Calculated properties

| Crystal | Symmetry | Case | Theory | Remark | Calculated bandgap energy [eV] | experiment |
|---|---|---|---|---|---|---|
| MnO4 | P2/m, No. 10 | spins alternating (100) planes | rev-vdW-DF2+SOC | - | 0.0 | - |
| O8SnTi2Zn2 | C2/m, No. 12 | - | DFT (PBEsol) | - | 2.2 | - |
| O4Sb2Sr | R-3m, No. 166 | - | M08-HX | - | 4.9 | - |
| Na3Ag3Zn2NiO6 | P31m | - | HSE06 hybrid DFT | - | 0.0 | - |
| Ga2AlN3 | Cm | Cm order with 39% unlike pairs | HSE06@PBE | - | 3.9 | Ga2AlN3 (alloy, P63mc): band gap = 4.09 eV (film, photoluminescence peak) |
| C10H8N2 | P21/c | +1% uniaxial strain along [001] | vdW-DF3-opt1 | - | 3.2 | - |
| AuCoSn | I4/mmm, No. 139 | - | OFR2 | - | 0.0 | - |
| HfZr4C4P | I4/mmm | - | SCAN | - | 0.0 | - |
| AsS2 | C2/m | - | evGW0@PBEsol | - | 1.5 | - |
| CGaMoTi | P-3m1, No. 164 | on the lattice of MoCrGaC | r2SCAN+rVV10 | - | 0.0 | - |
| Cs3H4KPd2 | Amm2, No. 38 | - | LDA+SOC | - | 0.9 | - |
| Li3PSe4 (lithium tetraselenophosphate) | Pmn21, No. 31 | - | rMS-RPBEl | - | 2.4 | - |
| ordered GaAs0.2Sb0.8 | I-4, No. 82 | - | HSE06 hybrid DFT | - | 0.9 | GaAs0.2Sb0.8 (alloy, F-43m): band gap = 0.68 eV (polycrystal, 300 K, optical) |
| H6PdRb2 | Fm-3m, No. 225 | +1% biaxial strain in the (001) plane | r2SCAN meta-GGA | - | 3.8 | - |
| MnNF | Pmn21 | at 8 GPa | PBEsol+U | - | 0.5 | - |
| Ga2STe2 | Imm2, No. 44 | +1.5% biaxial strain in the (100) plane | DFT-LDA | - | 1.3 | - |
| Sr2CuSb2O8 | C2/m | on the lattice of Sr2CuP2O8 | DFT (PBEsol) | doubtful: two programs disagree under PBEsol | 0.2 | - |
| Cl4Sb4Se3Te | P3m1, No. 156 | - | DD-RSH-CAM | - | 1.8 | - |
| Al3As2In3Sb4 | P3m1, No. 156 | - | r2SCAN meta-GGA | doubtful: the gap is so narrow that the bands may be crossed or inverted | 0.1 | - |
| Ag3AlGa2S6 | P31c | +1.6% uniaxial strain along [11-20] | SG4 | - | 1.1 | - |
| NiRuSc4 | I422, No. 97 | at 4 GPa | r2SCAN meta-GGA | - | 0.0 | - |
| Ga2O6Sr3 | R-3c, No. 167 | - | r2SCAN meta-GGA | - | 2.9 | - |
| Fe4ReV5 | P4/mmm, No. 123 | - | r2SCAN meta-GGA | doubtful | 0.0 | - |
| AlCoIrMn | P4/nmm, No. 129 | - | DFT (PBEsol) | - | 0.0 | - |
| Hf2S2SeTe | Cm | Cm order with 30% unlike pairs | HSE06 hybrid DFT | doubtful: a label or description may not fit the structure that was computed | 0.5 | - |
| As2B5PSb2 | Imm2, No. 44 | - | HSE03 | - | 0.8 | - |
| F6NO2Pt | Cmmm, No. 65 | -0.8% uniaxial strain along [010] | r2SCAN+D3(BJ) | - | 0.0 | - |
| Al5AsGa3P7 | R3m, No. 160 | -1.5% biaxial strain in the (0001) plane | HSE06 hybrid DFT | - | 2.0 | - |
| CaO8Se2Tl2 | R-3m, No. 166 | on the lattice of SrTl2Se2O8 | vdW-DF-cx | - | 3.8 | - |
| Ca2CdIn6 | P-3m1, No. 164 | on the lattice of Sr2In6Cd | DFT (PBEsol) | - | 0.0 | - |
| HgCl2 | Pnma | +4.5% biaxial strain in the (100) plane | HSE06+D3 | - | 4.5 | unstrained HgCl2 (Pnma): band gap = 4.4 eV |
| Cs2NaP | P63/mmc | - | B1WC | - | 1.3 | - |